Calculated properties

## yttrium gallium nitride Y4GaN5 [Immm], on the lattice of Sc4GaN5
HSE06 results
lowest optical phonon at the zone centre (negative if imaginary): -166.5 cm⁻¹

## scandium gold sulfide ScAuS2 [P3m1]
AM05 results
energy relative to the R-3m structure: 125.6 meV/atom

## Ga3B4P7 [I-4m2], -2% biaxial strain in the (100) plane
r²SCAN results
lowest optical phonon at the zone centre (negative if imaginary): 85.46 cm⁻¹

## ordered K0.5Na0.5CN [C2/c]
r²SCAN results
mean distance from Na to its 8 nearest neighbours: 2.766 Å
mean distance from K to its 8 nearest neighbours: 3.027 Å

## barium silver phosphide BaAgP [P-6m2], -1.5% uniaxial strain along [0001]
r²SCAN results
volume: 25.9 Å³/atom
experiment: unstrained BaAgP (P63/mmc): volume = 25.76 Å³/atom (diffraction)

## silver scandium germanide Ag2ScGe [P4/mmm]
rVV10 results
remark: doubtful
mean Fermi velocity: 4.859 10⁵ m/s

## V2Mn intermetallic [I4/mmm], -1.5% biaxial strain in the (110) plane, other dimensions held
HSE06 results
computed band gap: 0.00 eV

## ordered CdS0.2Se0.4Te0.4 [R3m]
r²SCAN results
lowest optical phonon at the zone centre (negative if imaginary): 14.79 cm⁻¹

## ZrVGa intermetallic [P4/nmm], on the lattice of ZrVSi
optB86b-vdW results
density of states within about 0.2 eV of the Fermi level: 0.948 states/eV per atom

## In2BAs2Sb [Imm2]
PET-OMat-S+D3(BJ) (machine-learned potential) results
volume: 24.4 Å³/atom

## In2CF2 [P-3m1]
r2SCAN+D3(BJ)-ATM results
energy of formation: -1.02 eV/atom

## NaRhSe2 [P-3m1]
PBEsol on HSE06 bands+SOC results
electron mobility at 300 K (mean over directions): 364.7 cm²/(V s)
electron mobility at 300 K (in the basal plane): 432.0 cm²/(V s)
electron mobility at 300 K (along c): 230.0 cm²/(V s)

## Y4Se3SCl4 [Fmm2]
vdW-DF3-opt1 results
volume: 27.4 Å³/atom

## ordered KMg0.5Cd0.5P [P-4m2]
r²SCAN results
volume: 25.3 Å³/atom

## Ta2NbCN2 [Imm2]
SevenNet-0 (machine-learned potential) results
bulk modulus: 255 GPa

## Li2YSbTe4 [P2/m]
r²SCAN results
hole mass (harmonic mean over directions): 0.237 m_e

## TaW2Ti2 intermetallic [I4/mmm]
MACE-MPA-0 (machine-learned potential) results
volume: 16.8 Å³/atom

## Mn2AlB2 MAB phase [Cmmm], +3% biaxial strain in the (001) plane
BEEF-vdW results
net moment: 0.19 μB/atom

## ZrTi2Ni3Si3 [P3m1], +1.5% biaxial strain in the (0001) plane
LC-ωPBE results
computed band gap: 4.75 eV

## W2Mo4Co3Ru intermetallic [Amm2]
r2SCAN+rVV10 results
net moment: 0.47 μB/atom

## ordered LiHgP0.5Sb0.5 [R3m]
GGA-PBEsol results
bulk modulus: 49 GPa

## zinc telluride ZnTe [P63mc], at 2 GPa
Stillinger-Weber (force field) results
volume: 27.4 Å³/atom
experiment: ZnTe (F-43m) at ambient pressure: volume = 28.22 Å³/atom (diffraction)

## hafnium chromium nitride Hf2CrN [P63/mmc]
GGA-PBEsol results
remark: not the ground state; without LO-TO splitting
top optical phonon: 525 cm-1

## Cs2SnClBr5 [I4mm], on the lattice of Cs2GeClBr5
PET-OMAD-S+D3(BJ) (machine-learned potential) results
remark: without LO-TO splitting
top optical phonon: 276 cm-1